When cubic Li2S (+3% biaxial strain parallel to (110), zero out-of-plane strain) is calculated with GGA-PBEsol (remark: without LO-TO splitting), the highest-frequency Γ mode without LO–TO splitting is 368 cm⁻¹. Measurements on unstrained Li2S (Fm-3m) find a highest zone-centre phonon of 373 cm⁻¹ (powder, Raman spectroscopy).
When SnSi5 (I-4m2, tetragonal) is calculated with LAK, the directionally averaged hole effective mass (harmonic mean) is 0.206 m0.
We ran GGA-PBEsol on α-GeTe (biaxially strained by -1.6% in the (0001) plane) and found that its volume per atom is 26 Å3/atom. Experiment gives unstrained GeTe (Fm-3m) a volume of 26.81 Å³/atom (diffraction).
When CdTe is calculated with MS2, the volume per atom is 34 Å3/atom. As measured, it has a volume of 34.01 Å³/atom (diffraction).